DFT results

* Rh5In7 in I4mm, neutral Rh vacancy (10-fold site), 36-atom cell: DFT-r2SCAN near-Fermi-level density of states (DOS, window half-width ≈ 0.4 eV) 0.532 states/eV per atom
* MoB3 in R-3m, S substituting for B, 1 in 24: HISS near-Fermi-level density of states (DOS, window half-width ≈ 0.4 eV) 0.158 states/eV per atom
* Ti2Cr2C3N in R-3m, (11-20) surface, 4.4 Å film: HISS near-Fermi-level density of states (DOS, window half-width ≈ 0.2 eV) 0.222 states/eV per atom
* (0001) Cu$_2$Sn$_3$ surface in P6$_3$/mmc, 6.3 Å thin film: DFT-r2SCAN work function Φ 4.15 eV
* (100) FeCo$_5$Zn$_2$ surface in I4/mmm, 9.8 Å thin film: DFT-r2SCAN (remark: doubtful: it includes the strain energy of another functional's geometry) surface energy per unit area 2.15 J/m^2
* Mn2AuN in R-3m, (11-20) surface, 7.2 Å film: WC (remark: doubtful: it includes the strain energy of another functional's geometry) surface energy per unit area 2.02 J/m^2
* (001) orthorhombic Pt$_3$Si surface, 5.5 Å thin film: DFT-r2SCAN average nearest-neighbor distance ⟨d$_{NN}$⟩ 2.307 angstrom, slab thickness between the outermost nuclei 4.095 angstrom, closest atom–atom distance 2.275 angstrom
* (101) lanthanum niobate surface in I4$_1$/a, 14.6 Å thin film: HSE12s calculated direct gap E$_g$,dir 5.609 eV [experiment: bulk LaNbO4 (monoclinic fergusonite, C2/c): band gap 4.35 eV (powder, UV-vis diffuse reflectance)]
* Sn$_3$Si$_5$Ge$_8$ in Pm, silicon-site boron (site 3 of 5), on 1 of 10 sublattice sites: SG4 (remark: doubtful: it includes the strain energy of another functional's geometry) substitutional energy 0.98 eV
* Co$_3$Pt$_{13}$ in Amm2, neutral platinum-on-cobalt antisite (next to 2 Co and 10 Pt), simulation box of 32 atoms: DFT-r2SCAN average outward movement of the atoms coordinating the defect site 0.052 angstrom, largest displacement of a host atom 0.103 angstrom
* Ca2CdPAs in Cmc21: DFT-HSE06 hole conductivity effective mass (directional harmonic mean) 0.375 mₑ
* (001) MgPb$_6$S$_7$ surface in C2/m, 9.1 Å thin film: DFT-HSE06 calculated bandgap 1.91 eV
* (110) CsRbBr$_2$F$_2$ surface in I4mm, 11.8 Å thin film: DFT-HSE06 average nearest-neighbor distance ⟨d$_{NN}$⟩ 2.549 angstrom, slab thickness between the outermost nuclei 9.565 angstrom, closest atom–atom distance 2.298 angstrom
* (100) In$_3$Al$_2$PAs$_4$ surface in Imm2, 4.1 Å thin film: DFT-PBEsol ionization potential (IP) 5.28 eV
* HfTi2SiC4 in P3m1, Zr substituting for Ti (site 1 of 2), 1 in 8: HISS calculated maximum gap around the Fermi energy 1.853 eV, calculated energy of the lowest unoccupied state relative to the highest occupied state 1.853 eV
* (100) Hg$_3$ZnTe$_4$ surface in I$\bar{4}$2m, 16.0 Å thin film: DFT-r2SCAN average nearest-neighbor distance ⟨d$_{NN}$⟩ 2.784 angstrom, slab thickness between the outermost nuclei 16.56 angstrom, closest atom–atom distance 2.651 angstrom
* Cs3F2Cl in P-3m1: DFT-HSE06 mean atomic volume 32.4 Å^3/atom
* WMn$_2$Ga in P4/mmm: DFT-r2SCAN (remark: doubtful) softest optical mode frequency at q = 0 (negative if unstable) 139.2 1/cm
* YHfSb in P4/nmm: TM ΔH$_f$ -0.85 eV atom⁻¹
* La4Y4Sc in I4/mmm, (001) surface, 7.6 Å film: r2SCAN+SOC work function Φ 2.81 eV
* (100) BaMgAg surface in I4/mmm, 11.8 Å thin film: DFT-HSE06 work function Φ 2.85 eV
* V$_3$W$_5$ in P4/mmm: MACE-MPA-0 (machine-learned potential) shear modulus (VRH average) 97.85 GPa, E$_{VRH}$ 265.5 GPa, elastic stiffness coefficient c$_{11}$ 484.7 GPa, elastic stiffness coefficient c$_{12}$ 207.1 GPa, elastic stiffness coefficient c$_{13}$ 222.5 GPa, elastic stiffness coefficient c$_{33}$ 503.1 GPa
* Zr$_4$AlN$_2$ in Cmcm: DFT-PBEsol (remark: doubtful: it relaxed to a cell whose proportions differ from the given one's by over 8%) near-Fermi-level density of states (DOS, window half-width ≈ 0.4 eV) 0.412 states/eV per atom
* Y$_3$ZrAs$_4$ in Cmmm: DFT-r2SCAN near-Fermi-level density of states (DOS, window half-width ≈ 0.4 eV) 0.249 states/eV per atom
* ZrTiTe$_6$ in P$\bar{1}$: r2SCAN+D3(BJ) ΔH$_f$ -0.70 eV atom⁻¹
* Mo$_5$CuAl$_2$ in P$\bar{4}$m2, neutral aluminum-on-molybdenum antisite (next to 4 Al, 2 Cu and 8 Mo), simulation box of 32 atoms: DFT-HSE06 near-Fermi-level density of states (DOS, window half-width ≈ 0.4 eV) 0.430 states/eV per atom
* wurtzite ZnO in P63mc, Be substituting for Zn, 1 in 18: DFT-PBEsol substitutional energy -2.19 eV
* Ti4SiN3 in P63/mmc, Sn substituting for Si, 16.7% Sn: DFT-PBEsol near-Fermi-level density of states (DOS, window half-width ≈ 0.4 eV) 0.458 states/eV per atom
* Pt$_2$Ga$_2$Al in P$\bar{3}$m1: DFT-PBEsol (remark: without LO-TO splitting) highest-frequency Γ mode without LO–TO splitting 319 1/cm
* LaYSc$_2$O$_8$ in Cm: DFT (LDA) (remark: doubtful: it includes the strain energy of another functional's geometry) ΔH$_f$ -3.21 eV atom⁻¹
* (001) LuNiAl$_2$ surface in Cmcm, 10.2 Å thin film: BLYP work function Φ 3.42 eV
* Sc$_2$Fe$_3$Si in P6$_3$/mmc: DFT-HSE06 calculated bandgap 0.00 eV